PET-OMat-S (machine-learned potential) gives Si3Sn (P3m1) an E_f of 0.15 eV atom⁻¹.

r2SCAN+D3(BJ)-ATM gives N4NbTi3 (P4/mmm) an E_f of -1.78 eV atom⁻¹.

r2SCAN gives Zr2TiN3 (P-3m1) an E_f of -1.90 eV atom⁻¹.

LDA gives WVC (I-4m2) an E_f of -0.21 eV atom⁻¹.

PBE gives rocksalt BaS (Fm-3m) an E_f of -2.10 eV atom⁻¹. Experimentally, it has a formation enthalpy of -460 kJ/mol (298 K).

PET-OMat-S (machine-learned potential) gives Mo3Rh (P-6m2) an E_f of 0.16 eV atom⁻¹.

r2SCAN gives SnAu5 (F-43m) an E_f of 0.12 eV atom⁻¹. As measured, SnAu5 (ζ′, hcp, R32) has a formation enthalpy of -34.8 kJ/mol.

SevenNet-l3i5 (machine-learned potential) predicts that BGaP2 (P3m1) has an E_f of -0.12 eV atom⁻¹.

PBEsol gives 2H-SiC (P63mc) (started as wurtzite) an E_f of -0.27 eV atom⁻¹. When SiC (phase not stated) is measured, the formation enthalpy is -65.3 kJ/mol (298 K, marked uncertain).

PET-OMAD-S (machine-learned potential) predicts that AlInN2 (P3m1) has an E_f of -0.65 eV atom⁻¹.

r2SCAN predicts that CHfW (P3m1) has an E_f of -0.49 eV atom⁻¹.

SevenNet-0 (machine-learned potential) predicts that A15 SiV3 has an E_f of -0.47 eV atom⁻¹. Measurements on it find a formation enthalpy of -186 kJ/mol.

PET-OMat-S (machine-learned potential) gives GaNbRhRu (P4mm) an E_f of -0.43 eV atom⁻¹.

PBEsol gives N4NbZr3 (P4/mmm) an E_f of -1.73 eV atom⁻¹.

PBEsol predicts that Cu2LiP2 (I4/mmm) has an E_f of -0.36 eV atom⁻¹.

r2SCAN gives Cu2Sb (P4/nmm) (remark: doubtful: it includes the strain energy of another functional's geometry) an E_f of 0.02 eV atom⁻¹. As measured, it has a formation enthalpy of -11.7 kJ/mol (298 K).

PBE+rVV10L predicts that P3Sn (R-3m) has an E_f of -0.06 eV atom⁻¹.

PBE predicts that Cu2TaTi (P-6m2) (remark: doubtful: it includes the strain energy of another functional's geometry) has an E_f of 0.19 eV atom⁻¹.

r2SCAN gives Heusler Au2InY (remark: doubtful: it includes the strain energy of another functional's geometry) an E_f of -0.78 eV atom⁻¹.

PET-OMat-S (machine-learned potential) predicts that Ga2LuNi2 (I4/mmm) has an E_f of -0.51 eV atom⁻¹.

PBEsol predicts that Al2AsGaP2 (P3m1) has an E_f of -0.48 eV atom⁻¹.

PW91 gives Al2CuRu3 (P-3m1) an E_f of -0.27 eV atom⁻¹.

PBE gives As3In4Sb (P-43m) an E_f of -0.20 eV atom⁻¹.

PBEsol gives HgTe2Zn (P-4m2) an E_f of -0.24 eV atom⁻¹.